Compound	Space group	System	Functional	Remark	Result	experiment
SiSSe	P2221	-	HSE06+D3	-	density 3.235 g/cm³; mean distance to the nearest neighbour 2.192 Å	SiSSe (phase not stated): density 2.63 g/cm³ (orthorhombic, shock-synthesised)
GaIn4P2As3	R3m	-	SCAN+rVV10	doubtful: the gap is so narrow that the bands may be crossed or inverted	calculated band gap 0.11 eV	-
Sc5Co4In	P4/mmm	-	mBEEF	doubtful: it includes the strain energy of another functional's geometry	formation energy -0.45 eV/atom	-
ScSiSe3	R-3	+4.5% biaxial strain parallel to (0001)	rev-vdW-DF2	-	calculated band gap 0.99 eV	-
TaRh2	Immm	-	PBEsol	-	density of states within about 0.2 eV of the Fermi level 1.053 states/eV per atom; mean Fermi velocity 3.205 10⁵ m/s; shear modulus (Hill average) 90.51 GPa; Young's modulus (Hill average) 243.9 GPa; Poisson's ratio (Hill average) 0.347; longitudinal speed of sound in a polycrystal 5.171 km/s	-
Fe6IrSi	R-3m	-	r2SCAN	-	formation energy -0.15 eV/atom	-
beta-Si3N4	P63/m	-0.8% uniaxial strain along [0001]	GFN1-xTB (tight binding)	-	hole mass (harmonic mean over directions) 1.715 m_e; energy relative to the unstrained cell 0.746 meV/atom; uniaxial stress, positive in tension -2.640 GPa	-
Rb2MgCdF6	Fm-3m	-	HSE06+BSE	-	binding energy of the lowest direct exciton 1.661 eV; energy of the lowest bright exciton 6.020 eV; refractive index at 589 nm with excitons 1.554	-
η-Mn3N2	-	FM ordering	PBEsol	-	volume 9.3 Å³/atom	-
orthorhombic ZnSiN2	-	[100], [010] shear strain component = +5.4%	PBEsol	-	onset of strong absorption (10 per μm) 4.746 eV; reflectance at 589 nm 16.57 %; refractive index at 589 nm 2.373; extinction coefficient at 589 nm 0.000; refractive index at 193 nm 2.841; extinction coefficient at 193 nm 1.308	ZnSiN2 (Pna21): refractive index 2.18 (film, at 676.4 nm, in the basal plane, TM guided mode, assumed to be n_y)
V5Se2S2	C2/m	+3.6% biaxial strain parallel to (001)	r2SCAN+D3(BJ)	-	density of states within about 0.2 eV of the Fermi level 0.687 states/eV per atom	-
Mn2HgGa	P4/mmm	-	MS-B86bl	-	density of states within about 0.2 eV of the Fermi level 0.620 states/eV per atom; mean Fermi velocity 3.929 10⁵ m/s; spin polarisation near the Fermi level -36.99 %; largest spin moment on one atom 3.170 μB	-
NiN4H6O4	C2/m	at 4 GPa	r2SCAN	doubtful	electron effective mass 1.45 m_e	-
C24H18N6	P-1	-	r2SCAN+D3(BJ)	-	volume 9.7 Å³/atom	volume 10.20 Å³/atom (298 K, diffraction)
Co7Cu	Fm-3m	on the lattice of Pd7Cu	BEEF-vdW	-	density of states within about 0.2 eV of the Fermi level 1.664 states/eV per atom; spin polarisation near the Fermi level -78.99 %; shear modulus (Hill average) 16.57 GPa; Young's modulus (Hill average) 36.90 GPa; elastic constant C11 24.94 GPa; elastic constant C12 11.40 GPa	-
6H-ZnS	-	[11-20] axis strained uniaxially by +3%	SevenNet-l3i5 (machine-learned potential)	-	volume 20.5 Å³/atom	unstrained ZnS (16-layer polytype, P63mc): volume 19.78 Å³/atom (diffraction)